Mo1 S8 Ta2 W1 in Pmm2 by r2SCAN+D3(BJ) → lattice constant a 3.253 Å, lattice constant b 12.21 Å, lattice constant c 5.647 Å
Bi1 Sb3 Te6 in P1, I-for-Te substitution (site 3 of 6), site fraction 1/18 by r2SCAN+D3(BJ) → lattice constant a 4.325 Å, lattice constant b 7.552 Å, lattice constant c 10.64 Å, mean distance from the doped site to its 6 nearest neighbours 3.337 Å, change in volume per atom 0.874 %
C2 Nb1 Ta1 in P4/mmm, Cr-for-Nb substitution, site fraction 1/8 by DFT (PBEsol) → lattice constant a 3.132 Å, lattice constant c 4.430 Å, mean distance from the doped site to its 6 nearest neighbours 2.164 Å, change in volume per atom -1.111 %
elemental silver, Mn on a lattice site, site fraction 1/27 by DFT (LDA) → lattice constant a 3.998 Å, mean distance from the doped site to its 12 nearest neighbours 2.808 Å, change in volume per atom -0.467 %
Br3 Cl3 Cs2 Ti1 in R3m by DFT (PBEsol) → lattice constant a 7.395 Å, lattice constant c 18.02 Å, density 3.852 g/cm³, mean distance to the nearest neighbour 2.693 Å, shortest distance between two atoms 2.324 Å
Ge1 Sc2 Se2 Te2 in Pmm2 by DFT (PBE) → lattice constant a 5.670 Å, lattice constant b 5.749 Å, lattice constant c 11.54 Å, density 5.084 g/cm³, mean distance to the nearest neighbour 2.763 Å, mean distance from Sc to its 6 nearest neighbours 2.839 Å
Al9 Nb1 Ta1 Ti1 in Fmm2 by DFT (PBE) → lattice constant a 5.445 Å, lattice constant b 8.616 Å, lattice constant c 16.33 Å
Ga5AlP3As3 in Pm, Bi substituting for As (site 2 of 3), 1 in 6 by DFT (r2SCAN) → lattice constant a 6.884 Å, lattice constant b 3.972 Å, lattice constant c 9.719 Å, mean distance from the doped site to its 4 nearest neighbours 2.609 Å, change in volume per atom 2.998 %
C3 Ta2 Zr1 in P-3m1 by DFT (PBEsol) → lattice constant a 3.189 Å, lattice constant c 7.821 Å, density 11.79 g/cm³, mean distance to the nearest neighbour 2.241 Å, shortest distance between two atoms 2.225 Å
MoN in P63/mmc, O substituting for N, 1 in 16 by DFT (PBE) → lattice constant a 2.862 Å, lattice constant c 11.44 Å, mean distance from the doped site to its 6 nearest neighbours 2.240 Å, change in volume per atom 0.393 %
InGa2PSb2 in P3m1, Sn substituting for Sb (next to 3 Ga and 1 In), 1 in 8 by DFT (PBE) → lattice constant a 4.299 Å, lattice constant c 10.80 Å, mean distance from the doped site to its 4 nearest neighbours 2.666 Å, change in volume per atom -0.481 %
TeSe5 in P1 by DFT (PBEsol) → lattice constant a 4.095 Å, lattice constant b 6.651 Å, lattice constant c 6.659 Å
As2 Ga1 In2 Sb1 in P3m1 by DFT (PBEsol) → lattice constant a 4.306 Å, lattice constant c 10.61 Å, density 5.564 g/cm³, mean distance to the nearest neighbour 2.584 Å, shortest distance between two atoms 2.459 Å
In2Ga2Se3Te in P3m1, under -3% of biaxial strain in the (0001) plane (on the ordered crystal's own axes) by PBE+D3(BJ) → lattice constant a 3.849 Å, lattice constant c 16.80 Å
Al1 Ga1 P2 in R3m, As-for-P substitution (next to 1 Al and 3 Ga), +4.5% biaxial strain in the (0001) plane (cubic {111}), 1 in 14 substituted by DFT (PBEsol) → lattice constant a 4.031 Å, lattice constant c 18.58 Å, mean distance from the doped site to its 4 nearest neighbours 2.488 Å, change in volume per atom 0.410 %
3C-SiC in F-43m, B substituting for Si, 1 in 16 by DFT (PBE) → lattice constant a 4.349 Å, mean distance from the doped site to its 4 nearest neighbours 1.753 Å, change in volume per atom -2.092 %
pyrophanite (MnTiO3) in R-3, Sb substituting for Ti, 1 in 8 by DFT (PBEsol) → lattice constant a 5.133 Å, lattice constant c 14.09 Å, mean distance from the doped site to its 6 nearest neighbours 2.151 Å, change in volume per atom 2.252 %
C3 Ga3 In1 in P-6m2 by DFT (PBEsol) → lattice constant a 3.449 Å, lattice constant c 9.736 Å, density 5.960 g/cm³, mean distance to the nearest neighbour 2.045 Å, shortest distance between two atoms 1.991 Å
monoclinic silver(I) carbonate by DFT (PBEsol) → lattice constant a 3.140 Å, lattice constant b 9.584 Å, lattice constant c 4.948 Å, density 6.180 g/cm³, mean distance to the nearest neighbour 1.587 Å, β of the conventional cell 95.71 °; vs experiment: a = 4.852, b = 9.553, c = 3.255 Å (diffraction structure refinement, on the paper's own axes), density = 6077 kg/m³ (298 K)
sodium metasilicate in Cmc2_1, Zn-for-Na substitution, 8.33% Zn-doped by DFT (PBEsol) → lattice constant a 10.49 Å, lattice constant b 6.105 Å, lattice constant c 4.853 Å, mean distance from the doped site to its 5 nearest neighbours 2.376 Å, change in volume per atom 0.224 %
Br1 Cl1 Li2 in P3m1 by DFT (PBEsol) → lattice constant a 4.008 Å, lattice constant c 6.403 Å, density 2.409 g/cm³, mean distance to the nearest neighbour 2.390 Å, shortest distance between two atoms 2.342 Å
lithium peroxide in P-62m by DFT (PBEsol) → lattice constant a 5.325 Å, lattice constant c 3.940 Å
V5Si3 in P63/mcm, Mo substituting for V (8-fold site), 1 in 20 by DFT (PBE) → lattice constant a 7.129 Å, lattice constant c 4.858 Å, mean distance from the doped site to its 8 nearest neighbours 2.518 Å, change in volume per atom 0.852 %
EuGe2-type calcium disilicide, Al-for-Si substitution, site fraction 1/18 by DFT (PBE) → lattice constant a 3.916 Å, lattice constant c 4.925 Å, mean distance from the doped site to its 3 nearest neighbours 2.450 Å, change in volume per atom 1.042 %